{"formula": "CaZn2N2", "sg": "P-3m1", "case": "on the r2SCAN structure", "xc": "LC-ωPBE", "calculated least direct gap [eV]": 6.89, "experimental value": "band gap = 1.9 eV (crystalline CaZn2N2, powder, 300 K, optical absorption)"}
{"formula": "monoclinic BiCdO2Cl", "sg": "P2_1/m", "xc": "rev-vdW-DF2", "lattice constant a [Å]": 6.115, "lattice constant b [Å]": 4.195, "lattice constant c [Å]": 7.588, "cell angle β [degrees]": 100.42, "experimental value": "a = 7.588, b = 4.14, c = 6.059 Å (293 K, powder X-ray diffraction, on the paper's own axes)"}
{"formula": "tetragonal NaInTe2", "sg": "I4/mcm", "xc": "B3LYP", "volume [Å³ per atom]": 35, "experimental value": "volume = 31.53 Å³/atom (diffraction)"}
{"formula": "orthoferrite YbFeO3", "sg": "Pnma", "xc": "PBE", "volume [Å³ per atom]": 11, "experimental value": "volume = 11.01 Å³/atom (diffraction)"}
{"formula": "AlB2-type zirconium diboride", "xc": "r²SCANh", "energy of formation [eV per atom]": -1.1, "experimental value": "formation enthalpy = -322.59 kJ/mol (298 K)"}
{"formula": "orthorhombic calcium zirconate", "sg": "Pnma", "xc": "r²SCAN", "volume [Å³ per atom]": 13, "experimental value": "volume = 12.87 Å³/atom (diffraction)"}
{"formula": "rock-salt niobium carbide", "sg": "Fm-3m", "xc": "revTPSS", "remark": "without LO-TO splitting", "top optical phonon [cm⁻¹]": 547, "experimental value": "zone-centre TO phonon = 17 THz, or 567 cm⁻¹ (zone-centre optical mode, TO and LO not distinguished)"}
{"formula": "monoclinic aluminum chloride (AlCl3)", "sg": "C2/m", "xc": "MACE-MPA-0 (a learned potential that was trained on PBE), at its own relaxed structure and not DFT's", "volume [Å³ per atom]": 26, "experimental value": "volume = 22.09 Å³/atom (diffraction)"}
{"formula": "monoclinic lanthanum dititanate", "case": "on the r2SCAN structure", "xc": "r²SCAN with independent particles and HSE06's gap, at long wavelengths", "refractive index": 2.18, "birefringence": 0.0546}
{"formula": "NaI", "sg": "Fm-3m", "xc": "HSE06+D3", "static permittivity": 6, "experimental value": "static permittivity = 7.28 (NaCl type)"}
{"formula": "CrP4", "sg": "C2/c", "xc": "revPBE+D3", "longitudinal speed of sound [km/s]": 8.55, "transverse speed of sound [km/s]": 5.33, "Debye temperature [K]": 714}
{"formula": "stannite copper cadmium tin selenide", "sg": "I-42m", "xc": "HSE06", "lattice constant a [Å]": 5.879, "lattice constant c [Å]": 11.499, "experimental value": "a = 5.826 Å (tetragonal)"}
{"formula": "Sc5Pb3", "sg": "P63/mcm", "xc": "MS2", "lattice constant a [Å]": 8.485, "lattice constant c [Å]": 6.137, "experimental value": "a = 8.467, c = 6.158 Å (diffraction)"}
{"formula": "tetragonal Ba3InS4Cl", "sg": "I4/mcm", "case": "on the r2SCAN+rVV10 structure", "xc": "G₀W₀@PBE", "calculated band gap [eV]": 4.3}
{"formula": "NdAlGe", "sg": "I41md", "xc": "RPBE", "volume [Å³ per atom]": 23}
{"formula": "Ag2In2GeSe6", "sg": "Cc", "xc": "MS2", "volume [Å³ per atom]": 26, "experimental value": "volume = 25.76 Å³/atom (diffraction)"}
{"formula": "tetragonal tungsten disilicide", "sg": "I4/mmm", "xc": "BEEF-vdW", "energy of formation [eV per atom]": -0.3, "experimental value": "formation enthalpy = -22.4 kcal/mol (tetragonal)"}
{"formula": "low-temperature germanium disulfide", "sg": "Fdd2", "xc": "PBEsol", "volume [Å³ per atom]": 26, "experimental value": "volume = 24.82 Å³/atom (diffraction)"}
{"formula": "Be3Al2Si6O18", "sg": "P6/mcc", "xc": "r²SCAN+rVV10", "lattice constant a [Å]": 9.204, "lattice constant c [Å]": 9.201, "experimental value": "a = 9.23, c = 9.19 Å (beryl)"}
{"formula": "brownmillerite Sr2Co2O5", "sg": "Ima2", "xc": "vdW-DF2", "spin moment of Co [μB]": 2.44, "spin moment of O [μB]": 0.34, "experimental value": "ordered moment = 3.12 μB (for Co, give or take 0.13, the larger of two, on the octahedral site, at 10 K, by neutron diffraction, on a powder)"}
{"formula": "ε-tellurium tetraiodide", "xc": "PBE", "volume [Å³ per atom]": 51}
{"formula": "jacobsite (manganese ferrite)", "xc": "RPBE", "spin moment of Mn [μB]": 3.31, "spin moment of Fe [μB]": 3.69, "experimental value": "ordered moment = 4.6 μB (spinel, powder, for Mn, 4.2 K, mean over tetrahedral A site, about 81% Mn, rest Fe, neutron diffraction), ordered moment = 4.6 μB (spinel, for Fe, 4.2 K, octahedral B-site average, about 90% Fe, rest Mn, neutron diffraction)"}
{"formula": "Co3O4", "sg": "Fd-3m", "xc": "PBEsol, at 300 K with vibrations, on the crystal relaxed again in that", "volume [Å³ per atom]": 9, "experimental value": "volume = 9.43 Å³/atom (301 K, diffraction)"}
{"formula": "chalcopyrite zinc germanium arsenide", "xc": "RPBE", "longitudinal speed of sound [km/s]": 4.53, "transverse speed of sound [km/s]": 2.69, "Debye temperature [K]": 304, "experimental value": "transverse speed of sound = 2.73 km/s, Debye temperature = 263 K (from elastic constants)"}